Simulation summary

With WC, we obtain for a neutral Sr interstitial in SrGa6 (P4/mmm, tetragonal) (28-atom host supercell, Sr-rich regime) (remark: doubtful: it includes the strain energy of another functional's geometry) a ΔEf of 2.91 eV. With SOGGA11, we obtain for a neutral Zr-on-Ni antisite defect (site 4 of 4) in Zr2FeNi9 (P4/mmm, tetragonal) (calculated in a cell of 48 atoms) a mean density of states in a window of roughly ±0.4 eV centred on EF of 0.590 states/eV per atom, a near-EF spin polarization of -27.28 %, a net magnetic moment of the simulation cell (spin only) of 16.35 μB and a largest atomic spin magnetic moment of 2.873 μB. With r2SCAN+rVV10, we obtain for an I substitutional on Se in P2Se (P21/m, monoclinic) (1 in every 8 substituted) a ΔE_sub of 0.64 eV. With GGA-PBEsol, we obtain for a C substitutional on N (site 2 of 7) in Sc4Al3N7 (R3m, rhombohedral) (14.3% C doping) (remark: doubtful) a net magnetic moment of the simulation cell (spin only) of 0.092 μB and a largest atomic spin magnetic moment of 0.059 μB. With HSE, we obtain for CoV (Pm-3m, cubic) a mean density of states in a window of roughly ±0.2 eV centred on EF of 0.245 states/eV per atom, a near-EF spin polarization of 67.54 % and a largest atomic spin magnetic moment of 1.833 μB. Calculations on the (100) face of CdSnWO6 (P42nm, tetragonal) (film thickness 7.3 Å) with HSE yield a theoretical energy band gap of 3.90 eV. With HSE, we obtain for In15GeN12As4 (Fmm2, orthorhombic) a mean density of states in a window of roughly ±0.4 eV centred on EF of 0.065 states/eV per atom. With AM05, we obtain for the neutral C vacancy (site 3 of 3) in Sn3Si4C3 (P1, triclinic) (calculated in a cell of 30 atoms) a mean density of states in a window of roughly ±0.4 eV centred on EF of 0.261 states/eV per atom. Calculations on ordered LiBr0.5I0.5 (Cm, monoclinic) with HSE yield a lattice parameter along the a axis of 14.36 Å, a unit-cell edge length b of 4.348 Å, a cell parameter along the c axis of 7.503 Å, a density of 3.182 g/cm^3, a mean NN distance of 2.596 Å and a lattice angle β of the conventional cell of 100.5 degrees. In the lab, K2SrTa2O7 (I4/mmm) shows a band gap of 3.8 eV (powder, diffuse reflectance). Calculations on K2SrTa2O7 (I4/mmm, tetragonal) with M06-SX yield a theoretical widest gap in the density of states around EF of 4.139 eV and a theoretical HOMO-LUMO gap of 4.139 eV. With HSE06+D3(BJ), we obtain for Cd5Hg3O8 (P1) a theoretical energy band gap of 1.59 eV. With optB88-vdW, we obtain for a Cd substitutional on Zr in B1 ZrC (1 in every 16 substituted) (remark: doubtful: it includes the strain energy of another functional's geometry) a ΔE_sub of 6.65 eV. With r2SCAN-L, we obtain for Pt2Ni2CuRu3 (I4mm, tetragonal) a mean density of states in a window of roughly ±0.4 eV centred on EF of 1.447 states/eV per atom. Calculations on a neutral Si interstitial in HfSiS (P4/nmm, tetragonal) (24-atom cell, μi = μi(pure element)) with GGA-PBEsol (remark: doubtful) yield a ΔEf of 5.24 eV. With HSE, we obtain for the (11-20) surface of SrLaAsS (R3m) (6.5 Å film) a conduction band minimum below the vacuum level of 2.77 eV. With HSE, we obtain for a Sn substitutional on In in Sr6In2NF (Fm-3m, cubic) (1 in every 8 substituted) (remark: doubtful) a mean density of states in a window of roughly ±0.4 eV centred on EF of 0.481 states/eV per atom. With r²SCAN, we obtain for a neutral Sn vacancy (site 1 of 2) in Au4CuInSn6 (R3) (24-atom cell, from the pure elements) a ΔEf of 0.11 eV. Calculations on Ge substituting for Si in Rb2SiS3 (C2/m) (1 in 6) with HSE yield a theoretical widest gap in the density of states around EF of 3.696 eV and a theoretical HOMO-LUMO gap of 3.696 eV. With r²SCAN, we obtain for In6Ga4As3P5Sb2 (Cm, monoclinic) a formation energy of -0.30 eV atom⁻¹. Calculations on a neutral Se vacancy in CdZnSeTe (R3m) (28-atom cell) with HSE yield a mean radial shift ⟨Δr⟩ of the defect's first neighbours (negative if inward) of 0.118 Å and a greatest distance moved by any host atom of 1.140 Å. Calculations on a (001) slab of ThC (t ≈ 8 Å, outermost Th atoms replaced with Y) with HSE yield a vacuum work function of 2.28 eV. In the lab, undoped AgSbS2 (phase not stated) shows a band gap of 1.72 eV. Calculations on a Mn substitutional on Ag (2-fold site) in AgSbS2 (P-1, triclinic) (1 in every 8 substituted) with M05-2X yield a theoretical widest gap in the density of states around EF of 3.759 eV, a theoretical HOMO-LUMO gap of 3.759 eV, a net magnetic moment of the simulation cell (spin only) of 4 μB and a largest atomic spin magnetic moment of 4.478 μB. Calculations on a neutral Se-on-Sn antisite defect (next to 5 S and 1 Se) in HfSn3S7Se (Cm, monoclinic) (24-atom cell, μi = μi(pure element)) with BEEF-vdW (remark: doubtful: it includes the strain energy of another functional's geometry) yield a ΔEf of 2.09 eV. With r2SCAN+D3(BJ)-ATM+SOC, we obtain for the (100) face of ZrTi3V2C6 (C2/m, monoclinic) (film thickness 13.7 Å) a vacuum work function of 4.24 eV. With r2SCAN+D3(BJ), we obtain for a neutral Se-on-Sn antisite defect (next to 6 Se) in Hf2Sn2S3Se5 (P3m1, trigonal) (calculated in a cell of 36 atoms) a mean radial shift ⟨Δr⟩ of the defect's first neighbours (negative if inward) of -0.035 Å and a greatest distance moved by any host atom of 0.040 Å. Calculations on CaRuAsF (P4/nmm, tetragonal) with GGA-PBEsol yield a formation energy of -1.91 eV atom⁻¹. Calculations on the (001) face of BaCuSe2 (P4/nmm, tetragonal) (film thickness 9.4 Å) with HSE (remark: doubtful: it includes the strain energy of another functional's geometry) yield a surface energy γ of 0.25 J/m². Calculations on IrNiSn4 (P4/mmm, tetragonal) with HSE (remark: doubtful: it includes the strain energy of another functional's geometry) yield a formation energy of -0.29 eV atom⁻¹. With GGA-PBEsol, we obtain for the (010) face of ordered Sc2S2.5Se0.5 (C2/m, monoclinic) (film thickness 7.4 Å) a VBM depth below vacuum of 6.03 eV. With N12, we obtain for PdCo2Sn4 (P-1) a theoretical energy band gap of 0.00 eV. Calculations on La4Pt2AuPb (Pmm2, orthorhombic) with r2SCAN+rVV10+SOC yield a theoretical energy band gap of 0.00 eV. Calculations on a (100) slab of MgHfZn (ca. 8 Å thick) with v2-sregTM yield a vacuum work function of 3.60 eV.